Calculated properties

| Crystal | Space group | Theory | V/N [Å³ per atom] | lab value |
|---|---|---|---|---|
| ZnAl | R-3m | DFT-r2SCAN | 15 | - |
| Y3Ir2Ge3 | Cmcm | DFT-r2SCAN | 20 | - |
| Zr6WSb2 | P-62m | DFT-PBEsol | 21 | - |
| MgAl2SiP4 | I-4 | DFT-r2SCAN | 21 | - |
| ZrCuBi | P63/mmc | r2SCAN+rVV10 | 20 | - |
| NaTaW2S6 | P-62m | DFT-r2SCAN | 20 | - |
| VO(AsO4) | P4/n | DFT-r2SCAN | 12 | VO(AsO4) (P21/c): volume 11.92 Å³/atom (298 K, diffraction) |
| Cu2ZnSiTe4 | Pm | r2SCAN+rVV10 | 26 | - |
| Al8C3N4 | R-3m | DFT-r2SCAN | 11 | volume 10.93 Å³/atom (diffraction) |
| HfRu2Be | Fm-3m | DFT-r2SCAN | 14 | - |
| Ca3Ag2ZnPb3 | P-6m2 | DFT-r2SCAN | 26 | - |
| SrAcTl2 | Amm2 | DFT-r2SCAN | 36 | - |
| Ba2CrSe2Br2 | I4/mmm | r2SCAN+rVV10 | 31 | - |
| Zr2TiSb3 | R-3m | r2SCAN+rVV10 | 24 | - |
| TeSe2 | C2 | r2SCAN+D4 | 29 | - |
| CsNa2HSe2 | I4mm | DFT-r2SCAN | 27 | - |
| CeNiBN | P4/nmm | DFT-r2SCAN | 12 | - |
| ordered K0.25Na0.75S | P-6m2 | DFT-r2SCAN | 24 | - |
| ZnIn2Te4 | I-42m | r2SCAN+rVV10 | 34 | - |
| Sr2C2I | C2/m | DFT-r2SCAN | 26 | - |
| NaMg3SiAs | P4/nmm | DFT-HSE06 | 22 | - |
| PbYCuSe3 | Cmcm | DFT-r2SCAN | 24 | - |
| Ru2ZrGa | Fm-3m | DFT-PBEsol | 15 | - |
| ThS | Fm-3m | DFT-r2SCAN | 23 | volume 22.80 Å³/atom (diffraction) |